{"compound": "tetragonal Bi3 Ga4 In1 P2", "space_group": "I-4m2", "method": "MACE-MPA-0 (machine-learned potential)", "elastic constant C44 [GPa]": 27.73, "Poisson's ratio (Hill average)": 0.333, "longitudinal speed of sound in a polycrystal [km/s]": 3.491, "transverse speed of sound in a polycrystal [km/s]": 1.745, "elastic Debye temperature [K]": 190.1}
{"compound": "Ba2ZnCuP2", "space_group": "P-6m2", "method": "PET-OMat-S (machine-learned potential)", "elastic constant C44 [GPa]": 31.56, "Poisson's ratio (Hill average)": 0.256, "longitudinal speed of sound in a polycrystal [km/s]": 4.246, "transverse speed of sound in a polycrystal [km/s]": 2.430, "elastic Debye temperature [K]": 276.7}
{"compound": "tetragonal Al6 Cu1 La2 Si1", "space_group": "P4mm", "method": "GGA-PBEsol", "elastic constant C44 [GPa]": 48.66, "Poisson's ratio (Hill average)": 0.301, "longitudinal speed of sound in a polycrystal [km/s]": 5.459, "transverse speed of sound in a polycrystal [km/s]": 2.912, "elastic Debye temperature [K]": 360.0}
{"compound": "tetragonal B1 Cu1 Hg1 Se4 Zn1", "space_group": "I-4", "method": "MACE-MPA-0 (machine-learned potential)", "elastic constant C44 [GPa]": 32.80, "Poisson's ratio (Hill average)": 0.334, "longitudinal speed of sound in a polycrystal [km/s]": 3.906, "transverse speed of sound in a polycrystal [km/s]": 1.948, "elastic Debye temperature [K]": 232.7}
{"compound": "tetragonal Al2 Mo1 Pt3", "space_group": "P4/mmm", "method": "PET-OMat-S (machine-learned potential)", "elastic constant C44 [GPa]": 82.17, "Poisson's ratio (Hill average)": 0.328, "longitudinal speed of sound in a polycrystal [km/s]": 4.774, "transverse speed of sound in a polycrystal [km/s]": 2.413, "elastic Debye temperature [K]": 327.5}
{"compound": "rhombohedral Ge5 S2 Se2 Te1", "space_group": "R3m", "method": "PET-OMat-S (machine-learned potential)", "elastic constant C44 [GPa]": 26.80, "Poisson's ratio (Hill average)": 0.260, "longitudinal speed of sound in a polycrystal [km/s]": 3.482, "transverse speed of sound in a polycrystal [km/s]": 1.984, "elastic Debye temperature [K]": 228.6}
{"compound": "tetragonal Ag2 Pd1 Y3", "space_group": "P4/mmm", "method": "PET-OMat-S (machine-learned potential)", "elastic constant C44 [GPa]": 29.50, "Poisson's ratio (Hill average)": 0.367, "longitudinal speed of sound in a polycrystal [km/s]": 3.700, "transverse speed of sound in a polycrystal [km/s]": 1.698, "elastic Debye temperature [K]": 199.3}
{"compound": "Ti2PdCoZn2In2", "space_group": "P-4m2", "method": "PET-OMat-S (machine-learned potential)", "elastic constant C44 [GPa]": 42.69, "Poisson's ratio (Hill average)": 0.391, "longitudinal speed of sound in a polycrystal [km/s]": 4.413, "transverse speed of sound in a polycrystal [km/s]": 1.866, "elastic Debye temperature [K]": 249.4}
{"compound": "Heusler ZrPd2In", "expt.": "Debye temperature 236 K (Heusler, ceramic, calorimetric, specific heat)", "method": "GGA-PBEsol", "elastic constant C44 [GPa]": 66.94, "Poisson's ratio (Hill average)": 0.388, "longitudinal speed of sound in a polycrystal [km/s]": 4.569, "transverse speed of sound in a polycrystal [km/s]": 1.954, "elastic Debye temperature [K]": 253.6}
{"compound": "cubic In2 Pd1", "space_group": "Fm-3m", "method": "GGA-PBEsol", "elastic constant C44 [GPa]": 28.97, "Poisson's ratio (Hill average)": 0.363, "longitudinal speed of sound in a polycrystal [km/s]": 3.837, "transverse speed of sound in a polycrystal [km/s]": 1.779, "elastic Debye temperature [K]": 214.8}
{"compound": "Ba2CaH6", "space_group": "Fm-3m", "method": "HSE", "elastic constant C44 [GPa]": 10.86, "Poisson's ratio (Hill average)": 0.246, "longitudinal speed of sound in a polycrystal [km/s]": 3.655, "transverse speed of sound in a polycrystal [km/s]": 2.122, "elastic Debye temperature [K]": 272.4}
{"compound": "cubic Al1 Ir1 Ti1 Zn1", "space_group": "F-43m", "method": "GGA-PBEsol", "elastic constant C44 [GPa]": 119.0, "Poisson's ratio (Hill average)": 0.377}
{"compound": "tetragonal Mg1 Pt2 Y1", "space_group": "P4/mmm", "method": "PET-MAD-S 1.6 (machine-learned potential)", "elastic constant C44 [GPa]": 46.99, "Poisson's ratio (Hill average)": 0.347, "longitudinal speed of sound in a polycrystal [km/s]": 3.668, "transverse speed of sound in a polycrystal [km/s]": 1.776, "elastic Debye temperature [K]": 224.2}
{"compound": "hexagonal Ag1 Cu6 Si1", "space_group": "P-6m2", "method": "PET-MAD-S 1.6 (machine-learned potential)", "elastic constant C44 [GPa]": 41.65, "Poisson's ratio (Hill average)": 0.340, "longitudinal speed of sound in a polycrystal [km/s]": 4.766, "transverse speed of sound in a polycrystal [km/s]": 2.349, "elastic Debye temperature [K]": 339.9}
{"compound": "trigonal Mg1 S8 Zn7", "space_group": "P3m1", "method": "SevenNet-l3i5 (machine-learned potential)", "elastic constant C44 [GPa]": 23.75, "highest zone-centre vibration of the computed cell [cm⁻¹]": 344.9, "Poisson's ratio (Hill average)": 0.319, "longitudinal speed of sound in a polycrystal [km/s]": 5.256, "transverse speed of sound in a polycrystal [km/s]": 2.711, "elastic Debye temperature [K]": 329.5}
{"compound": "trigonal As2 Cd2 Cs1 Na1", "space_group": "P-3m1", "method": "PET-OMat-S+D3(BJ) (machine-learned potential)", "remark": "doubtful: it relaxed to a cell whose proportions differ from the given one's by over 8%", "elastic constant C44 [GPa]": 16.88, "Poisson's ratio (Hill average)": 0.263, "longitudinal speed of sound in a polycrystal [km/s]": 3.146, "transverse speed of sound in a polycrystal [km/s]": 1.784, "elastic Debye temperature [K]": 195.8}
{"compound": "TiWN", "space_group": "P31m", "method": "MACE-MPA-0 (machine-learned potential)", "elastic constant C44 [GPa]": 83.13, "Poisson's ratio (Hill average)": 0.324, "longitudinal speed of sound in a polycrystal [km/s]": 5.491, "transverse speed of sound in a polycrystal [km/s]": 2.803, "elastic Debye temperature [K]": 406.2}
{"compound": "rhombohedral Ge1 O6 Pb1 Sc2", "space_group": "R3", "method": "MACE-MPA-0 (machine-learned potential)", "elastic constant C44 [GPa]": 47.92, "Poisson's ratio (Hill average)": 0.325, "longitudinal speed of sound in a polycrystal [km/s]": 5.872, "transverse speed of sound in a polycrystal [km/s]": 2.989, "elastic Debye temperature [K]": 427.4}
{"compound": "tetragonal Br1 Cd2 Cl1 F4 Na2", "space_group": "I4mm", "method": "SevenNet-0 (machine-learned potential)", "elastic constant C44 [GPa]": 0.63, "Poisson's ratio (Hill average)": 0.413, "longitudinal speed of sound in a polycrystal [km/s]": 2.876, "transverse speed of sound in a polycrystal [km/s]": 1.107, "elastic Debye temperature [K]": 135.2}
{"compound": "rhombohedral Ga7 P4 Sb3", "space_group": "R3m", "method": "GGA-PBEsol", "elastic constant C44 [GPa]": 34.60, "Poisson's ratio (Hill average)": 0.249, "Vickers hardness (empirical estimate) [GPa]": 5.990, "longitudinal speed of sound in a polycrystal [km/s]": 4.913, "transverse speed of sound in a polycrystal [km/s]": 2.840, "elastic Debye temperature [K]": 327.4}
{"compound": "rhombohedral Ga2 In3 P3 Sb2", "space_group": "R3m", "method": "GGA-PBEsol", "elastic constant C44 [GPa]": 23.03, "Poisson's ratio (Hill average)": 0.286, "Vickers hardness (empirical estimate) [GPa]": 4.268, "longitudinal speed of sound in a polycrystal [km/s]": 4.293, "transverse speed of sound in a polycrystal [km/s]": 2.350, "elastic Debye temperature [K]": 261.3}
{"compound": "trigonal Al3 Ga1 In2 N6", "space_group": "P3m1", "method": "PET-OMat-S (machine-learned potential)", "elastic constant C44 [GPa]": 74.16, "Poisson's ratio (Hill average)": 0.269, "Vickers hardness (empirical estimate) [GPa]": 12.88, "longitudinal speed of sound in a polycrystal [km/s]": 7.262, "transverse speed of sound in a polycrystal [km/s]": 4.081, "elastic Debye temperature [K]": 581.8}
{"compound": "rhombohedral B1 Ga1 P2", "space_group": "R3m", "method": "PET-OMAD-S+D3(BJ) (machine-learned potential)", "elastic constant C44 [GPa]": 58.59, "Poisson's ratio (Hill average)": 0.256, "Vickers hardness (empirical estimate) [GPa]": 9.947, "longitudinal speed of sound in a polycrystal [km/s]": 7.177, "transverse speed of sound in a polycrystal [km/s]": 4.108, "elastic Debye temperature [K]": 549.1}
{"compound": "tetragonal As2 In3 P1", "space_group": "I-4m2", "method": "GGA-PBEsol", "elastic constant C44 [GPa]": 37.10, "Poisson's ratio (Hill average)": 0.295, "Vickers hardness (empirical estimate) [GPa]": 4.216, "longitudinal speed of sound in a polycrystal [km/s]": 4.244, "transverse speed of sound in a polycrystal [km/s]": 2.287, "elastic Debye temperature [K]": 252.6}